DFT results

When SrAl2O4 (P6322) is calculated with HSE06, the calculated band-gap energy is 5.2 eV. When SrAl2O4 (P21) is measured, the optical gap is 6.5 eV (onset of fundamental absorption in VUV spectra).
When BiSbSSe₂ (P3m1) (lattice parameters set to InSbSSe₂ values) is calculated with rVV10, the lowest zone-center optical phonon frequency (negative if imaginary) is 49.73 1/cm.
When ordered Sr₀.₅Ca₀.₅O (P-4m2) is calculated with HSEsol (remark: doubtful: it includes the strain energy of another functional's geometry), the CaO–SrO mixing energy (F-43m endmembers as reference) is 13.47 meV/atom.
When w-boron nitride (P6₃mc) (-2.4% strain applied along the [1-100] axis) is calculated with PET-OMat-S (machine-learned potential), the cell volume per atom is 6 Å3/atom. Measurements on unstrained BN (F-43m) find a volume of 5.91 Å³/atom (diffraction).
We ran r2SCAN on Cu₂Au₂Ag (C2/c) ((001)-plane biaxial strain: +0.75%) and found that its cell parameter a is 4.940 angstrom, its lattice constant b is 13.76 angstrom, its c lattice constant is 4.858 angstrom, its density is 13.68 g/cm^3, its avg. NN distance rNN is 2.690 angstrom and its shortest Ag nearest-neighbour distance is 2.713 angstrom.
We ran HSE06+D3(BJ) on PtS₂Cl₆ (P-1) (at 6 GPa) (remark: without LO-TO splitting) and found that its highest-frequency Γ mode without LO–TO splitting is 538 1/cm.
We ran Hartree-Fock on MgCd₄S₂Se₃ (R3m) (-4.5% strain applied along the [0001] axis) and found that its elastic strain energy is 13.41 meV/atom and its uniaxial tensile stress (negative in compression) is -3.219 GPa.
We ran MS2 on LiScIrSb (F-43m) and found that its electron effective mass is 2.00 m₀.
We ran rev-vdW-DF2 on Ba₂SrSc (P4mm) and found that its DOS near EF (about ±0.2 eV) is 1.430 states/eV per atom.
When Nb₅Cu (Cmmm) is calculated with r2SCAN, the density is 8.589 g/cm^3, the avg. NN distance rNN is 2.760 angstrom, the cell parameter a is 4.531 angstrom, the lattice constant b is 13.36 angstrom, the c lattice constant is 3.373 angstrom and the average distance from the Nb site to its first coordination shell is 2.976 angstrom.
When Ti₃Pd₅ (P4/mmm) is calculated with HISS, the cell volume per atom is 15 Å3/atom.
When CaLiAuAl (Cmc2₁) is calculated with PBEsol, the compression modulus is 47 GPa.
When B2 NiMn (Pm-3m) (-0.8% uniaxial strain along [110]) is calculated with HSE06, the calculated band-gap energy is 0.0 eV. As measured, unstrained NiMn (L1_0, P4/mmm) has a band gap of 0 eV (a metal, no gap).
We ran AM05+U on barium metatitanate (Amm2) (strained +3.38% in shear between [100] and [001]) and found that its ⟨ε∞⟩ is 5.394 and its isotropically averaged refractive index n(λ → ∞) is 2.322. In the lab, unstrained BaTiO3 (P4mm) shows an electronic permittivity of 5.8 (square of refractive index). In the lab, unstrained BaTiO3 (orthorhombic, Amm2) shows a refractive index of 2.395 (at 589 nm, least principal value).
When SnTi₂Se₆ (C2/m) is calculated with revTPSS, the calculated band-gap energy is 0.0 eV.
We ran PBEsol on LaAl2In3Te6 (Cm) and found that its cell volume per atom is 30 Å3/atom.